Simulation summary

SrAl₂As₂ (P6₃/mmc) was studied in HSE, where its calculated band gap equals 0.69 eV.
Within r²SCAN, SiSe2 (C2221) is found to have a calculated band gap of 2.29 eV. Experiment gives SiSe2 (phase not stated) a band gap of 2.4 eV.
Within r²SCAN, Sn5S4Se (R-3m) is found to have a calculated band gap of 0.00 eV. Experiment gives SnS0.8Se0.2 (alloy, orthorhombic, Pnma) a smallest direct gap of 1.2 eV (film, UV-Vis transmission).
Within HSE, Y₄AsP₂Se (P2/m) ((001) biaxial strain, ε = -0.75%) is found to have a calculated band gap of 0.00 eV.
Within r2SCAN+D3(BJ)-ATM, TaZr₂ (P6/mmm) is found to have a calculated band gap of 0.00 eV.
TaCoIrAl (Pmmm) (cell parameters taken from TaRuIrAl) was studied in HSE, where its calculated band gap equals 0.00 eV.
ZrNi6Al (P4/mmm) (at 16 GPa) was studied in DFT-LDA, where its calculated band gap equals 0.00 eV.
Mg₂Cu₃Sb (R-3m) was studied in r²SCAN, where its calculated band gap equals 0.00 eV.
Within HSE, Cd₂Hg₃S₃Se₂ (Imm2) (+2.4% (001) biaxial strain, out-of-plane dimension fixed) is found to have a calculated band gap of 0.65 eV.
SrCaCl₂Br₂ (P-1) was studied in HSE, where its calculated band gap equals 6.20 eV.
Pb₅S₃Se₂ (R-3m) was studied in WC, where its calculated band gap equals 0.29 eV.
Within GGA-PBEsol, TeSO6 (R-3) is found to have a calculated band gap of 1.35 eV.
PtTe (R-3m) (+1.2% uniaxial strain along [1-100]) was studied in HSE06+D3(BJ), where its calculated band gap equals 0.00 eV. In the lab, unstrained PtTe (R-3m) shows a band gap of 0 eV (a metal, no gap).
IrCo₇ (Fm-3m) was studied in HISS, where its calculated band gap equals 0.00 eV.
Al7N2P4As (R3m) (on the lattice of Ga7N2P4As) was studied in HISS, where its calculated band gap equals 0.95 eV.
Within DD-r2SCANH, Sr₄N₂Se (Cmcm) (cell parameters taken from Ca₄N₂Se) is found to have a calculated band gap of 1.69 eV.
Within GGA-PBEsol, La₂Lu₄CuAg (I4mm) is found to have a calculated band gap of 0.00 eV.
Co₄Rh (I4/m) ((001) biaxial strain, ε = -1%) was studied in HSE, where its calculated band gap equals 0.00 eV.
Ta₂NbIr (P4₂/mmc) was studied in optB88-vdW, where its calculated band gap equals 0.00 eV.
Within r2SCAN-L, Fe₅Al₂ (R-3m) is found to have a calculated band gap of 0.00 eV.
Within r²SCAN, SiSn (Imm2) (uniaxial [001] strain of -4.5%) is found to have a calculated band gap of 0.00 eV.
WTiC2 (Amm2) was studied in SCAN, where its calculated band gap equals 0.00 eV.
InAlN₂ (Pmc2₁) ((010) biaxial strain, ε = -2.4%) was studied in r²SCAN, where its calculated band gap equals 1.85 eV. Measurements on Al0.5In0.5N (alloy, wurtzite, P63mc) find an optical gap of 2.56 eV (film, sputtered on sapphire, degenerate n-type 10^20-10^21 cm-3, Burstein-Moss shifted).
Within GW (G0W0 from r2SCAN), InAl₃P₂Sb₂ (Cm) ((001) biaxial strain, ε = +2%) is found to have a calculated band gap of 1.71 eV.